| compound | space group | case | experiment | method | V/N [A^3/atom] |
|---|---|---|---|---|---|
| GaBP₂ | P3m1 | biaxial ε∥ = +1%, (0001) plane | - | PBEsol | 15.9 |
| Ag₂TaNbO₆ | R3̄ | - | - | LDA | 11.6 |
| wurtzite-derived BeSiN₂ | - | - | volume = 8.36 Å³/atom (diffraction) | PBE | 8.5 |
| In₂PSb | P3m1 | - | - | PBEsol | 29.8 |
| HfSi₂O₆ | C222 | - | - | PET-OMat-S (machine-learned potential) | 17.2 |
| LaAg₂ | Imma | biaxial ε∥ = +3%, (010) plane | - | PBEsol | 23.7 |
| tetragonal perovskite BaTiO₃ | - | -1% uniaxial strain parallel to [100] | unstrained BaTiO3 (P4mm): volume = 12.81 Å³/atom (298 K, diffraction) | PBE | 13.4 |
| TaSnPt₂Te₈ | P2/m | - | - | r²SCAN+D3(BJ) | 27.9 |
| TiNiGe₂Si₂ | C2 | - | - | PET-OMat-S (machine-learned potential) | 14.6 |
| Ni3Pb2S2 | R-3m | -1% biaxial strain in the (0001) plane | unstrained Ni3Pb2S2 (R-3m): volume = 17.51 Å³/atom (diffraction) | r2SCAN | 17.6 |
| Ge2STe | P4/mmm | - | - | SevenNet-l3i5 (machine-learned potential) | 24.0 |
| Sc₂GaB₃N₆ | Cm | - | - | PBEsol | 10.1 |
| MgZn₂O₃ | Cm | biaxial ε∥ = +2.4%, (100) plane | - | SevenNet-0 (machine-learned potential) | 12.6 |
| MgGd₄Ru | F4̄3m | - | - | PBE+U | 28.1 |
| LaSi2TaO8 | I-4m2 | - | - | PBEsol+U | 11.7 |
| TiMoN₂ | P6₃/mmc | biaxial ε∥ = -3%, (0001) plane | - | AM05 | 9.2 |
| 24R-SiC | - | biaxial ε∥ = +0.8%, (101̄0) plane | unstrained SiC (24-layer polytype, R3m): volume = 10.37 Å³/atom (diffraction) | PBE | 10.6 |
| RbSr₃AsSe₂ | P4/mmm | biaxial ε∥ = -3%, (001) plane | - | vdW-DF-cx | 34.0 |
| Cs₄MnAs₂Cl₁₂ | R3̄m | -0.75% uniaxial strain parallel to [11̄00] | - | PET-OMat-S+D3(BJ) (machine-learned potential) | 29.2 |
| Ni | Im3̄m | - | Ni (Fm-3m): volume = 10.94 Å³/atom (diffraction) | LDA | 10.1 |
| ε-FeSi | - | - | - | PBEsol | 10.7 |
| Ga2Al3P5 | I-4m2 | at 6 GPa | - | PBE | 19.5 |
| Mn₃Al | I4/mmm | biaxial ε∥ = -2%, (001) plane | - | r2SCAN | 13.1 |
| Sn₂CGe | P4̄m2 | external pressure of 3 GPa | - | LDA | 20.0 |